InGa2BAs4 [No. 160] (biaxially strained by -2.4% in the (0001) plane, cell otherwise fixed) was studied in r2SCAN meta-GGA, where its lowest optical phonon at the zone centre (negative if imaginary) equals 40.21 cm⁻¹. Within HSE06 hybrid DFT, MgCdZnS3 [No. 160] (-2% [11-20] uniaxial strain) is found to have a calculated smallest direct gap of 2.822 eV. Ti3NbMoGa3 [No. 99] was studied in HSE06 hybrid DFT, where its volume equals 16.0 Å³ per atom. Within r2SCAN meta-GGA, Li2HgSnSeTe3 [Cm] (+2.4% uniaxial strain along [010], other dimensions held) is found to have an energy relative to the unstrained cell of 3.084 meV/atom and a uniaxial stress, positive in tension of 1.303 GPa. NbRu2In [I4/mmm] was studied in DFT (PBEsol), where its density of states within about 0.4 eV of the Fermi level equals 0.241 states/eV per atom and its highest zone-centre vibration of the computed cell equals 236.7 cm⁻¹. Within HSE06 hybrid DFT, InGa2NAs2 [No. 44] is found to have a volume of 20.0 Å³ per atom. Within optB86b-vdW, Al6P2As3Sb [No. 156] is found to have a hole mass (harmonic mean over directions) of 0.287 m_e. NaRa2O6Cl [No. 225] was studied in HSE06 hybrid DFT, where its calculated smallest direct gap equals 2.861 eV, its shear modulus (Hill average) equals 44.45 GPa, its Young's modulus (Hill average) equals 114.1 GPa, its elastic constant C11 equals 133.4 GPa, its elastic constant C12 equals 64.68 GPa and its elastic constant C44 equals 52.78 GPa. Hg2Zn2Se3Te [No. 8] (biaxially strained by +2.4% in the (001) plane, cell otherwise fixed) was studied in r2SCAN meta-GGA (remark: doubtful: the gap is so narrow that the bands may be crossed or inverted), where its calculated band gap equals 0.12 eV. Within DFT-LDA, M-yttrium orthotantalate is found to have an energy of formation of -3.67 eV per atom. In experiments on it, the formation enthalpy is -2067 kJ/mol, or -3.571 eV/atom (powder, 298 K, oxide melt solution calorimetry). Li3SbSe3S [No. 8] was studied in r2SCAN meta-GGA, where its highest zone-centre vibration of the computed cell equals 377.7 cm⁻¹ and its energy of mixing from Li3SbS4 and Li3SbSe4 in the I-42m structure equals 1.162 meV/atom. Within PET-OMAD-S+D3(BJ) (machine-learned potential), ScBi2AsSe4Te2 [No. 8] is found to have a bulk modulus of 50 GPa. Within r2SCAN meta-GGA, Si5CGe4 [No. 160] (-1% [0001] uniaxial strain) is found to have a volume of 19.0 Å³ per atom. Ba3In2As4 [No. 15] was studied in DFT (PBEsol), where its mean electron mass equals 0.13 electron masses. Within r2SCAN meta-GGA, V2Cu3Pd3 [C222] (remark: not the ground state) is found to have a volume of 13.4 Å³ per atom. Pt6SiGe3 [No. 12] was studied in HSE06 hybrid DFT, where its density of states within about 0.2 eV of the Fermi level equals 0.297 states/eV per atom. Within HSE06+D3(BJ), CaBi2S4 [No. 166] is found to have a calculated band gap of 1.74 eV. Within r²SCAN-L, beta-NiMn (uniaxial ε_[110] = +1.6%, ε⊥ = 0) is found to have a net moment of 2.26 μB per atom. Within r2SCAN meta-GGA, MgRh5 [R32] (at 6 GPa) is found to have a change in volume of -2.495 %. Within DFT (PBEsol), Na2La4Ta2S11O [No. 1] (external pressure of 3 GPa) is found to have a volume of 20.8 Å³ per atom. Fe5Sn [P-3m1] was studied in DFT (PBEsol), where its lowest optical phonon at the zone centre (negative if imaginary) equals 149.0 cm⁻¹. Co2Fe3 [No. 12] ((001) biaxial strain, ε = +2.4%) was studied in PBEsol+DMFT, where its largest lasting moment of a d shell in the paramagnet equals 2.208 μB and its largest instantaneous moment of a d shell equals 2.580 μB. Within DFT (PBEsol), KYSeS [No. 12] (remark: doubtful: it relaxed to a cell whose proportions differ from the given one's by over 8%) is found to have a mean electronic relative permittivity of 5.272 and a long-wavelength refractive index (mean over directions) of 2.296. Within MS2, rocksalt zirconium(IV) carbide [No. 225] is found to have a volume of 12.9 Å³ per atom. When it is measured, the volume is 12.98 Å³/atom (298 K, diffraction).